GeSn2Se2Te (P3m1) by rev-vdW-DF2 => volume 29 Å³/atom
Sr3ZnMg3Si2 (P-62m, #189) by PBEsol+D3(BJ) => volume 24 Å³/atom
BeZn2CdSeTe3 (Pm, #6) by AM05+U => volume 26 Å³/atom
CuInAl3GaSe8 (R3m, #160) by DFT-r2SCAN => volume 22 Å³/atom
PbSnS2 (R-3m, #166) by DFT-r2SCAN => volume 26 Å³/atom
HgPtCl6 (C2/m) by vdW-DF => volume 27 Å³/atom
RhPt5 (C2/m, #12), +3.6% uniaxial strain along [100] by DFT-PBEsol => volume 15 Å³/atom
YAsSe4 (P-1, #2), at 0.5 GPa by HSE06+D3(BJ) => volume 25 Å³/atom
CdHg3Te4 (R3m, #160), at 2 GPa by HISS => volume 33 Å³/atom
HfSSe (P3m1, #156), at 6 GPa by rVV10 => volume 22 Å³/atom
InBiS (C2/m, #12) by PET-OMat-S+D3(BJ) (machine-learned potential) => volume 29 Å³/atom
Zr2CoSi2 (C2/m), -2% uniaxial strain along [100] by GAM => volume 15 Å³/atom
antifluorite Be2Si by DFT-PBEsol => volume 12 Å³/atom
ZnAl2Se3Te (P1, #1) by DFT-PBEsol => volume 25 Å³/atom
NbRuSb half-Heusler by rSCAN => volume 19 Å³/atom
LiNO3 (R32, #155) by DFT-r2SCAN => volume 10 Å³/atom
NaLi2O9 (Imm2, #44) by DFT-HSE06 => volume 11 Å³/atom
Li2SnF6 (P-31m, #162) by sX-LDA => volume 10 Å³/atom
rhombohedral KNbO3 (R3m, #160) by AM05 => volume 13 Å³/atom [observed: KNbO3 (P4mm): volume = 12.98 Å³/atom (diffraction)]
TaTe (P-6m2) by OFR2 => volume 21 Å³/atom
Sb2OS2 (Cmc21) by MACE-MPA-0+D3(BJ) (machine-learned potential) => volume 21 Å³/atom [observed: Sb2OS2 (P-1): volume = 22.01 Å³/atom (diffraction)]
Mg2Zn2SnGeO8 (C2/m, #12) by DFT-r2SCAN => volume 11 Å³/atom
GaAl3N4 (P-4m2, #115), +1% biaxial strain in the (100) plane by DFT-PBEsol => volume 11 Å³/atom
InCrO2 (R-3m, #166) by DFT-r2SCAN => volume 13 Å³/atom